[DFT (r2SCAN)] ordered CdSe0.2Te0.8 (space group R3m, rhombohedral): volume = 34 Å³ per atom
[DFT (r2SCAN)] HfZnCu2S4 (space group I-42m, tetragonal), +1.6% biaxial strain in the (001) plane: volume = 20 Å³ per atom
[DFT (PBEsol)] In2Cu (space group Fm-3m, cubic): volume = 20 Å³ per atom
[DFT (r2SCAN)] ordered AlAs0.2Sb0.8 (space group R3m, rhombohedral), at 1.5 GPa: volume = 28 Å³ per atom
[PET-OMat-S (machine-learned potential)] PdLi2O2 (space group Immm, orthorhombic): volume = 11 Å³ per atom [experiment: volume 10.41 Å³/atom (diffraction)]
[DFT (r2SCAN)] AlGaNP (space group R3m, rhombohedral), at 4 GPa: volume = 15 Å³ per atom
[PBEsol0] Al2In3P2Sb3 (space group R3m, rhombohedral), +3% biaxial strain in the (0001) plane: volume = 29 Å³ per atom
[rev-vdW-DF2] GaRuSr2 (space group R3m, rhombohedral), +1.5% biaxial strain in the (0001) plane: volume = 33 Å³ per atom
[PET-MAD-S 1.6 (machine-learned potential)] NaKN2Cl (space group C2/m, monoclinic): volume = 20 Å³ per atom
[PBEsol+D3] Ca2HgP2 (space group I4/mmm): volume = 26 Å³ per atom
[DFT-LDA] AgAu (space group P-6m2, hexagonal): volume = 16 Å³ per atom
[DFT (PBEsol)] LuF3 (space group P-3m1, trigonal): volume = 14 Å³ per atom
[DFT (r2SCAN)] Ga2Ag2LaMg (space group P-3m1, trigonal): volume = 21 Å³ per atom
[DFT (PBEsol)] RbIn4I5 (space group I4/m): volume = 41 Å³ per atom
[hybrid DFT (HSE06)] NiAs-type PdTe, +2.4% uniaxial strain along [1-100]: volume = 21 Å³ per atom [experiment: unstrained PdTe (P63/mmc): volume 21.17 Å³/atom (diffraction)]
[MS-PBEl] Mg2Cu3As (space group R-3m): volume = 15 Å³ per atom
[DFT (r2SCAN)] CaPdNiP2 (space group I-4m2), +3.6% uniaxial strain along [001]: volume = 16 Å³ per atom
[PET-OMat-S (machine-learned potential)] CoMgB (space group P4/nmm, tetragonal): volume = 12 Å³ per atom
[vdW-DF3-opt1] Al2Te2ClI (space group P1, triclinic): volume = 33 Å³ per atom
[DFT-LDA] RuCuAl (space group I4mm): volume = 13 Å³ per atom
[BEEF-vdW] TiCs2Cl6 (space group Fm-3m, cubic): volume = 33 Å³ per atom [experiment: volume 29.64 Å³/atom (diffraction)]
[hybrid DFT (HSE06)] Cd2RuSc2 (space group I4/mmm, tetragonal): volume = 20 Å³ per atom
[DFT (r2SCAN)] Rb2Ca2AsSb (space group P4mm): volume = 38 Å³ per atom
[WC] Ti4GaAlN2 (space group P-6m2): volume = 13 Å³ per atom